tantalum niobium vanadium nitride (Ta3Nb2VN6) [P-6], +1% uniaxial strain along [0001]; r²SCAN; DOS within ~0.4 eV of E_F: 0.157 states/eV per atom
nickelous oxide, 2D form; GGA-PBEsol; DOS within ~0.4 eV of E_F: 0.802 states/eV per atom
TiW2NbO8 [P2/m], +3% biaxial strain in the (010) plane; GGA-PBE; DOS within ~0.4 eV of E_F: 0.460 states/eV per atom
ordered SnS0.25Se1.75 [P3m1], on the lattice of W4SSe7; PBE+D3(BJ); DOS within ~0.4 eV of E_F: 0.640 states/eV per atom
hafnium niobium oxide (HfNb3O8) [Cmmm], +0.8% uniaxial strain along [100]; GGA-PBE; DOS within ~0.4 eV of E_F: 0.535 states/eV per atom
intermetallic AuCu9Ga2 [P3m1], +0.8% biaxial strain in the (0001) plane; AM05 (remark: doubtful); DOS within ~0.4 eV of E_F: 0.318 states/eV per atom
niobium molybdenum tungsten sulfide (NbMo2WS8) [P-6m2]; r²SCAN (remark: doubtful); DOS within ~0.4 eV of E_F: 0.182 states/eV per atom
yttrium scandium indium phosphide (Y3Sc2InP6) [P3m1]; WC; DOS within ~0.4 eV of E_F: 0.174 states/eV per atom
Rh5B4 [P63/mmc]; GGA-PBE (remark: doubtful); DOS within ~0.4 eV of E_F: 0.331 states/eV per atom
TaNSe [P21/c], +1.6% uniaxial strain along [010]; r²SCAN; DOS within ~0.4 eV of E_F: 0.109 states/eV per atom
LuFe6Ge3Si3 [P-6m2], +2.4% uniaxial strain along [0001]; GGA-PBE; DOS within ~0.4 eV of E_F: 0.772 states/eV per atom; spin polarization near the Fermi level: -40.31 %; largest single-site spin moment (m_max): 1.401 Bohr magnetons
GaInBN3 [P3m1]; r2SCAN+rVV10; DOS within ~0.4 eV of E_F: 0.363 states/eV per atom
manganomanganic oxide [I41/amd], +2% biaxial strain in the (100) plane; GGA-PBEsol (remark: not the ground state); DOS within ~0.4 eV of E_F: 0.232 states/eV per atom; spin polarization near the Fermi level: 53.61 %; largest single-site spin moment (m_max): 3.815 Bohr magnetons; ⟨σ_∥⟩ (tension positive): 4.501 GPa [expt.: unstrained Mn3O4 (hausmannite, I41/amd): ordered moment 3.17 μB (for Mn, 29 K, octahedral B' site)]
ZrNb5CN5 [P3m1], +1% uniaxial strain along [11-20]; r²SCAN; DOS within ~0.4 eV of E_F: 0.263 states/eV per atom; strain energy: 1.416 meV/atom; uniaxial stress (tension positive): 4.482 GPa
Be12Pt [I4/mmm], +2.25% uniaxial strain along [001]; GGA-PBEsol; DOS within ~0.4 eV of E_F: 0.155 states/eV per atom
tin germanide (Sn5Ge7) [P3], +3.6% shear strain between [0001] and [11-20]; PW91; DOS within ~0.4 eV of E_F: 0.107 states/eV per atom
NbSiC2 [P3m1]; DFT-LDA; DOS within ~0.4 eV of E_F: 0.246 states/eV per atom
manganese aluminum [Pm-3m], on the lattice of MnZn; r²SCAN (remark: doubtful); DOS within ~0.4 eV of E_F: 0.971 states/eV per atom
molybdenum tungsten sulfide (Mo2WS9) [P-3m1]; r²SCAN; DOS within ~0.4 eV of E_F: 0.645 states/eV per atom
antiperovskite Mn3ZnC [Pm-3m], spins alternating (111) planes; GGA-PBE; DOS within ~0.4 eV of E_F: 0.895 states/eV per atom; largest single-site spin moment (m_max): 1.838 Bohr magnetons; energy relative to the FM-initialized state: 34.02 meV per Mn atom [expt.: Mn3ZnC (Pm-3m): ordered moment 1.3 μB (powder, for Mn, 295 K, neutron diffraction)]
Zr3Ti3MoN7 [Cm]; WC; DOS within ~0.4 eV of E_F: 0.449 states/eV per atom
hafnium niobium vanadium oxide (HfNbV2O8) [C2/m], +2.4% biaxial strain in the (100) plane; RPBE (remark: doubtful); DOS within ~0.4 eV of E_F: 0.490 states/eV per atom; spin polarization near the Fermi level: 99.58 %
scandium germanide (Sc5Ge3) [P63/mcm]; LDA (VWN); DOS within ~0.4 eV of E_F: 0.701 states/eV per atom
WMo3Te8 [Pm], +2% biaxial strain in the (001) plane; DFT-LDA; DOS within ~0.4 eV of E_F: 0.363 states/eV per atom
α-pentatantalum trisilicide, -0.8% biaxial strain in the (001) plane; r²SCAN; DOS within ~0.4 eV of E_F: 0.351 states/eV per atom; strain energy: 2.974 meV/atom; ⟨σ_∥⟩ (tension positive): -3.725 GPa
intermetallic CuAuAg6In4 [Cm]; GGA-PBEsol; DOS within ~0.4 eV of E_F: 0.291 states/eV per atom
NaMo6Se8 [R-3], at 2 GPa; r2SCAN+rVV10; DOS within ~0.4 eV of E_F: 0.496 states/eV per atom
intermetallic Au4Ag5Sn3 [P3m1]; PW91; DOS within ~0.4 eV of E_F: 0.233 states/eV per atom
niobium titanium oxide (NbTi3O8) [C2/m], +2.4% biaxial strain in the (100) plane, other dimensions held; GGA-PBEsol (remark: doubtful: the average over energy may be far from the value at the Fermi level itself, and can even change the other way); DOS within ~0.4 eV of E_F: 0.374 states/eV per atom
WMo [I41/amd]; GGA-PBEsol; DOS within ~0.4 eV of E_F: 0.577 states/eV per atom; energy relative to the Cmmm ordering: -0.019 meV/atom
intermetallic Ni5AuZn6 [Pmmm], +3% biaxial strain in the (100) plane; r²SCAN; DOS within ~0.4 eV of E_F: 0.367 states/eV per atom
RuPt3Ni4Si8 [Pm]; DFT-LDA; DOS within ~0.4 eV of E_F: 0.295 states/eV per atom